* low quartz (O₂Si): r²SCAN lattice parameter along the a axis 4.921 angstrom, length of lattice vector c 5.416 angstrom, volumetric mass density 2.635 g/cm^3, average nearest-neighbor distance 1.612 angstrom, shortest bond length from O to its first coordination sphere 1.612 angstrom, distance from oxygen to the furthest atom in its first coordination sphere 1.616 angstrom; vs observed: a = 4.9, c = 5.397 Å (α-quartz, single crystal), density = 2.65 g/cm³ (β-quartz (low-temperature, trigonal), 298 K)
* monoclinic HfPtS₈Sn₂ [C2/m, No. 12], under biaxial strain of -3% in the (100) plane: HSE06 lattice parameter along the a axis 12.57 angstrom, b 7.164 angstrom, length of lattice vector c 6.911 angstrom, volumetric mass density 5.478 g/cm^3, average nearest-neighbor distance 2.455 angstrom, shortest bond length from Sn to its first coordination sphere 2.523 angstrom
* hexagonal Cu₂Sc₃Zn₃ [P-62m, No. 189]: r²SCAN (remark: doubtful: the k-mesh, or the interpolation on it, may be too coarse) lattice parameter along the a axis 6.728 angstrom, length of lattice vector c 3.498 angstrom
* hexagonal Ag₅Sn [P-62m, No. 189], under biaxial strain of +1% in the (0001) plane: r²SCAN lattice parameter along the a axis 5.158 angstrom, length of lattice vector c 4.805 angstrom, volumetric mass density 9.869 g/cm^3, average nearest-neighbor distance 2.952 angstrom, shortest bond length from Ag to its first coordination sphere 2.949 angstrom, distance from silver to the furthest atom in its first coordination sphere 3.010 angstrom
* rhombohedral CoTa₂V₃ [R-3m, No. 166]: r²SCAN lattice parameter along the a axis 4.926 angstrom, length of lattice vector c 12.23 angstrom, volumetric mass density 11.12 g/cm^3, average nearest-neighbor distance 2.607 angstrom
* trigonal Hg₂Mg₂Se₃Te [P3m1, No. 156], under biaxial strain of +2% in the (0001) plane: r²SCAN lattice parameter along the a axis 4.471 angstrom, length of lattice vector c 14.01 angstrom, volumetric mass density 5.577 g/cm^3, average nearest-neighbor distance 2.647 angstrom, shortest bond length from Se to its first coordination sphere 2.574 angstrom, distance from selenium to the furthest atom in its first coordination sphere 2.712 angstrom
* rhombohedral CaHgI₂ [R-3m, No. 166]: r²SCAN lattice parameter along the a axis 4.473 angstrom, length of lattice vector c 30.05 angstrom, volumetric mass density 4.730 g/cm^3, average nearest-neighbor distance 3.387 angstrom
* chalcopyrite MgP₂Si, -0.75% [001] uniaxial strain: r²SCAN lattice parameter along the a axis 5.729 angstrom, length of lattice vector c 10.11 angstrom, volumetric mass density 2.289 g/cm^3, average nearest-neighbor distance 2.322 angstrom, shortest bond length from P to its first coordination sphere 2.248 angstrom, distance from phosphorus to the furthest atom in its first coordination sphere 2.248 angstrom; vs observed: unstrained MgP2Si (I-42d): a = 5.721, c = 10.095 Å (diffraction); unstrained MgP2Si (chalcopyrite, I-42d): density = 2.296 g/cm³ (X-ray)
* orthorhombic Ba₂O₃Sc [Immm, No. 71], -0.75% [001] uniaxial strain: r²SCAN lattice parameter along the a axis 3.860 angstrom, b 4.191 angstrom, length of lattice vector c 13.65 angstrom, volumetric mass density 5.529 g/cm^3, average nearest-neighbor distance 2.287 angstrom, shortest bond length from Ba to its first coordination sphere 2.684 angstrom
* monoclinic F [C2/m, No. 12], at 4.5 GPa: r2SCAN+D3(BJ) (remark: doubtful) lattice parameter along the a axis 4.802 angstrom, b 2.805 angstrom, length of lattice vector c 3.613 angstrom, volumetric mass density 2.850 g/cm^3, average nearest-neighbor distance 1.397 angstrom, shortest bond length from F to its first coordination sphere 1.397 angstrom; vs observed: F2 (solid) at ambient pressure: density = 1.9 g/cm³
* tetragonal BaNi₄Si₄Sr₃ [I4mm, No. 107], at 2 GPa: r²SCAN lattice parameter along the a axis 5.642 angstrom, length of lattice vector c 17.24 angstrom, volumetric mass density 4.523 g/cm^3, average nearest-neighbor distance 2.577 angstrom, shortest bond length from Ba to its first coordination sphere 3.297 angstrom, distance from barium to the furthest atom in its first coordination sphere 3.995 angstrom
* SnPtS2Se2 [P-3m1], -1% biaxial strain in the (0001) plane: r2SCAN+D3(BJ) lattice parameter along the a axis 3.650 angstrom, length of lattice vector c 11.62 angstrom, volumetric mass density 6.639 g/cm^3, average nearest-neighbor distance 2.533 angstrom, shortest bond length from Pt to its first coordination sphere 2.497 angstrom, distance from platinum to the furthest atom in its first coordination sphere 2.497 angstrom
* monoclinic C₆GeSi₃ [Cm, No. 8], at 5 GPa: r²SCAN lattice parameter along the a axis 16.66 angstrom, b 2.801 angstrom, length of lattice vector c 4.221 angstrom, volumetric mass density 3.981 g/cm^3, average nearest-neighbor distance 1.705 angstrom, shortest bond length from Si to its first coordination sphere 1.821 angstrom
* trigonal CoLaO₆Po [P312, No. 149]: r²SCAN lattice parameter along the a axis 5.191 angstrom, length of lattice vector c 5.251 angstrom, volumetric mass density 6.813 g/cm^3, average nearest-neighbor distance 1.979 angstrom, shortest bond length from La to its first coordination sphere 2.447 angstrom, distance from lanthanum to the furthest atom in its first coordination sphere 2.447 angstrom
* InAl2PAs2 [I-4m2], at 2 GPa: r²SCAN lattice parameter along the a axis 4.027 angstrom, length of lattice vector c 17.10 angstrom, volumetric mass density 4.187 g/cm^3, average nearest-neighbor distance 2.437 angstrom, shortest bond length from As to its first coordination sphere 2.432 angstrom, distance from arsenic to the furthest atom in its first coordination sphere 2.583 angstrom
* monoclinic MgNa₂Se₄Zr [P2/m, No. 10]: r²SCAN lattice parameter along the a axis 6.820 angstrom, b 3.936 angstrom, length of lattice vector c 7.235 angstrom, volumetric mass density 4.298 g/cm^3, average nearest-neighbor distance 2.770 angstrom, conventional unit-cell parameter β 108.2 deg